[r2SCAN+rVV10] Ba4PtNi (space group C2/m): N(E) within ~0.2 eV of EF = 0.488 states/eV per atom
[optPBE-vdW] VPt7 (space group Fm-3m), at 4 GPa: N(E) within ~0.2 eV of EF = 1.488 states/eV per atom, spin polarization near the Fermi level = 27.99 %, largest atomic spin magnetic moment = 1.481 μ_B
[HSE] DyLi2Pb (space group Fm-3m): N(E) within ~0.2 eV of EF = 0.980 states/eV per atom, spin polarization near the Fermi level = -89.11 %, largest atomic spin magnetic moment = 4.123 μ_B
[HSE] 1T-tungsten disulfide: N(E) within ~0.2 eV of EF = 0.282 states/eV per atom, mean Fermi velocity ⟨vF⟩ = 5.491 10⁵ m/s
[r²SCAN] TaVNi6 (space group Pmm2), +1.2% biaxial strain in the (010) plane: N(E) within ~0.2 eV of EF = 0.718 states/eV per atom, E_strain = 4.365 meV/atom, direction-averaged in-plane stress σip (positive for tension) = 5.052 GPa
[GGA-PBEsol] TaRh2 (space group Cmmm), ε_biax = +1.5% in the (100) plane: N(E) within ~0.2 eV of EF = 0.536 states/eV per atom, E_strain = 7.306 meV/atom, direction-averaged in-plane stress σip (positive for tension) = 5.250 GPa
[DFT-LDA] ordered HgCuS1.5Te0.5 (space group Cm): N(E) within ~0.2 eV of EF = 0.544 states/eV per atom
[SCAN] K2TaBr6 (space group Fm-3m), using the K2TaCl6 cell parameters: N(E) within ~0.2 eV of EF = 0.690 states/eV per atom
[GGA-PBEsol] B19 TiAu, -0.75% [010] uniaxial strain: N(E) within ~0.2 eV of EF = 0.977 states/eV per atom, mean Fermi velocity ⟨vF⟩ = 3.190 10⁵ m/s, spin polarization near the Fermi level = 7.12 %, largest atomic spin magnetic moment = 0.395 μ_B, E_strain = 0.257 meV/atom, axial stress under uniaxial loading (tensile positive) = -0.559 GPa [experiment: TiAu (Pmma): ordered moment = 0.15 μB (for Ti, at 2 K, by neutron diffraction, on a polycrystal)]
[r2SCAN+rVV10] Nb5MoSn2 (space group P-4m2): N(E) within ~0.2 eV of EF = 1.067 states/eV per atom
[GGA-PBEsol] LaNiCoSn2 (space group P4/nmm): N(E) within ~0.2 eV of EF = 0.696 states/eV per atom, spin polarization near the Fermi level = 10.99 %, largest atomic spin magnetic moment = 0.596 μ_B
[GGA-PBEsol] D0a TaNi3: N(E) within ~0.2 eV of EF = 0.618 states/eV per atom, Voigt–Reuss–Hill shear modulus = 93.03 GPa, VRH Young's modulus = 247.9 GPa, νH = 0.333, polycrystalline P-wave velocity = 5.453 km s⁻¹, polycrystalline transverse sound velocity = 2.731 km s⁻¹
[r²SCAN] ThCr2Ge2 (space group I4/mmm), at 2.5 GPa: N(E) within ~0.2 eV of EF = 0.381 states/eV per atom, largest atomic spin magnetic moment = 3.249 μ_B
[r²SCAN] Pd3Au2Ga2 (space group C2/m), -1% [001] uniaxial strain (remark: doubtful: the cells may differ in a second way, such as a distortion that only some of them made, so their differences needn't come from the stated change): N(E) within ~0.2 eV of EF = 0.331 states/eV per atom, E_strain = -4.136 meV/atom, axial stress under uniaxial loading (tensile positive) = 0.234 GPa
[r²SCAN] CaInZnSi2 (space group I-4m2): N(E) within ~0.2 eV of EF = 0.283 states/eV per atom
[HSE] Ir3Pt2Al5 (space group P4/mmm): N(E) within ~0.2 eV of EF = 0.173 states/eV per atom